ordered In0.5Ga0.5YN2 [Pm, No. 6] by DFT-LDA -> cell volume per atom 15.2 Å³/atom
MgZnF4 [P-421m], +3% biaxial strain in the (001) plane by GGA-PBE -> computed energy gap 4.57 eV
WTiO4 [Cmmm, No. 65], (001) plane strained biaxially by +0.75% by GGA-PBEsol -> a 6.677 Å, lattice constant b 6.909 Å, lattice parameter c 2.819 Å, density 7.551 g/cm³, nearest-neighbor distance averaged over all atoms 1.980 Å, d_min(Ti–first shell) 1.968 Å
Sn4Si4C5Ge3 [P3m1, No. 156], at 3 GPa by r2SCAN+rVV10 -> N(E) within ~0.4 eV of EF 0.138 states/eV per atom
ordered Sn0.5Ge0.5S2 [P2/m, No. 10], applied [010]–[001] shear of +2.25% by PBE+D3(BJ) -> E_strain 1.708 meV per atom, tangential stress 1.161 GPa
BiRuO3 [R3c, No. 161], [0001] axis strained uniaxially by -0.75% by GGA-PBE -> N(E) within ~0.2 eV of EF 0.682 states/eV per atom, E_strain 0.274 meV per atom, axial stress under uniaxial loading (tensile positive) -0.754 GPa
BaZrIr6Si4 [P6/mmm, No. 191] by SCAN (remark: doubtful: it includes the strain energy of another functional's geometry) -> heat of formation -0.74 eV per atom
ordered Cd0.5Zn0.5S0.5Se0.5 [P3m1, No. 156] by r2SCAN+rVV10 -> computed minimum direct energy gap 1.097 eV; vs experimental value: Cd0.5Zn0.5S0.5Se0.5 (wurtzite, P63mc): band gap 2.45 eV (film, 300 K, optical transmission)